Calculated properties

We ran PBE+D3 on trigonal ordered CuIn0.5Al0.5O2 (P-31m) and found that its theoretical band gap is 0.91 eV.
We ran r2SCAN on PtPdGeSi (Pmc21) (-0.8% uniaxial strain along [001]) and found that its theoretical band gap is 0.00 eV.
When 2H-silicon carbide (P63mc) (wurtzite-type initial configuration) is calculated with GW (G0W0 from PBE), the theoretical band gap is 3.15 eV. Experimentally, SiC (P63mc) has a band gap of 3.2 eV (2H).
When tetragonal NbNO (I41md) (uniaxially strained by +2% along [110]) is calculated with PBEsol, the theoretical band gap is 1.01 eV. Experimentally, NbNO (P21/c) has a band gap of 2.1 eV (film).
When BaSrZr2O6 (Amm2) (+3% biaxial strain in the (001) plane) is calculated with HSE06@PBE, the theoretical band gap is 4.78 eV.
We ran r2SCAN on orthorhombic TiTaO4 (Cmmm) (keeping the YTaO4 lattice) and found that its theoretical band gap is 0.00 eV.
We ran PBEsol on tetragonal Fe2NF (P-4m2) (at 5 GPa) and found that its theoretical band gap is 0.00 eV.
We ran HSE06@PBE on InAlO3 (R3c) (+0.5% biaxial strain in the (10-10) plane) and found that its theoretical band gap is 3.77 eV.
We ran GW (G0W0 from PBEsol) on Pb2F3Cl (R3m) and found that its theoretical band gap is 5.64 eV.
When trigonal AuInSeTe (P3m1) (at 4 GPa) is calculated with PBE, the theoretical band gap is 0.00 eV.
When hexagonal zinc oxide (ZnO) (P63/mmc) is calculated with LDA (VWN), the theoretical band gap is 0.64 eV. In the lab, ZnO (wurtzite, P63mc) shows a band gap of 3.37 eV.
We ran GW (G0W0 from PBE) on rutile (titanium dioxide) (-3% (001) biaxial strain) and found that its theoretical band gap is 3.23 eV. In experiments on unstrained TiO2 (rutile, P42/mnm), the band gap is 3.0 eV.